Compound & Space group & Case & Theory & Remark & Result & experimental value \\
\hline
Sr$_{2}$In$_{2}$O$_{5}$ & C2/m & - & DFT-PBEsol & without LO-TO splitting & ω$_{max}$(Γ) 566 cm^-1 & - \\
Cr$_{2}$Mn$_{3}$Al & P4/mmm & +1.5% biaxial strain parallel to (001) & DFT-HSE06 & - & softest optical mode frequency at q = 0 (negative if unstable) 136.1 cm^-1 & - \\
WCoCuAl & P4mm & - & HSE12 & - & computed energy gap 0.0 eV & - \\
NdInOSe$_{2}$ & P4/nmm & P = 3 GPa & DFT-HSE06 & - & maximum atom-resolved spin moment 2.830 μ_B & - \\
VRu5 & Cmmm & - & MACE-MPA-0 (machine-learned potential) & - & heat of formation 0.0 eV per atom & - \\
Sc4SnN2S & P-6m2 & - & DFT-HSE06 & - & heat of formation -1.7 eV per atom & - \\
LaPd$_{2}$Au & P4/mmm & - & DFT-r2SCAN & - & lattice parameter along the a axis 4.354 angstrom; unit cell dimension c 4.120 angstrom; mass density 11.67 g cm⁻³; mean nearest-neighbour distance 2.997 angstrom & - \\
ScPdP & P-62m & - & PET-OMat-S (machine-learned potential) & - & Hill shear modulus 59.59 GPa; modulus of elasticity (Hill average) 155.2 GPa; c$_{11}$ 202.0 GPa; c$_{12}$ 88.91 GPa; c$_{13}$ 98.58 GPa; c$_{33}$ 200.5 GPa & - \\
LiCu2BiS4 & I-42m & - & DFT (LDA) & doubtful: it includes the strain energy of another functional's geometry & heat of formation -0.5 eV per atom & - \\
Sc2Sn & P63/mmc & - & WC & - & average volume per atom 22 Å³/atom & - \\
Pb3SnSTeSe2 & Pmm2 & - & DFT-r2SCAN & doubtful & hole eff. mass (directional harmonic avg.) 0.124 m_e & - \\
Al$_{3}$Ga$_{5}$Si$_{4}$O$_{20}$ & P1 & - & DFT-PBEsol & doubtful: the cell isn't fully relaxed & bulk modulus B 139 GPa & - \\
Au$_{2}$Pd$_{2}$SnSb & R3m & cell parameters taken from Au$_{2}$In$_{2}$SnSb & SG4 & - & electronic DOS in a window of about ±0.2 eV centered on the Fermi energy 0.495 states/eV per atom & - \\
LaMg6Al2 & P4/mmm & - & SCAN & - & average volume per atom 23 Å³/atom & - \\
ZnSnSe & P3m1 & cell parameters taken from HgSnSe & DFT-PBEsol & - & softest optical mode frequency at q = 0 (negative if unstable) -46.91 cm^-1 & - \\
ZrTi$_{3}$Sb$_{2}$P$_{2}$ & P3m1 & - & DFT-PBEsol & - & computed energy gap 0.0 eV & - \\
PdSbAs & Pmn2$_{1}$ & +1.6% biaxial strain parallel to (001), zero out-of-plane strain & DFT-r2SCAN & without LO-TO splitting & ω$_{max}$(Γ) 212 cm^-1 & - \\
herzenbergite (SnS) & - & +1% biaxial strain parallel to (100) & PET-OMAD-S (machine-learned potential) & doubtful: it relaxed to a cell whose proportions differ from the given one's by over 8% & energy relative to the unstrained structure 1.313 meV atom⁻¹; mean in-plane stress (negative in compression) 0.818 GPa & - \\
SiP & P-3m1 & +1% biaxial strain parallel to (0001), zero out-of-plane strain & TASK & - & computed energy gap 1.1 eV & unstrained SiP (Cmc21): band gap = 1.71 eV \\
KLiO & Cmce & +2.25% shear strain between [100] and [010] & GW (G0W0 from PBEsol) & - & computed energy gap 4.6 eV & - \\
Cd$_{2}$Hg$_{2}$SSe$_{2}$Te & Amm2 & - & PET-OMat-S (machine-learned potential) & - & softest optical mode frequency at q = 0 (negative if unstable) 17.17 cm^-1 & - \\
MoCu$_{4}$Al & Cmmm & - & DFT-PBEsol & - & average volume per atom 13 Å³/atom & - \\
Cu$_{2}$CdSiSSe$_{3}$ & Cm & [100] axis strained uniaxially by +1.6% & DFT (LDA) & - & softest optical mode frequency at q = 0 (negative if unstable) 49.13 cm^-1 & - \\
Hf$_{2}$Zn$_{3}$Ga & Pmm2 & - & vdW-DF3-opt2 & - & electronic DOS in a window of about ±0.2 eV centered on the Fermi energy 0.465 states/eV per atom & - \\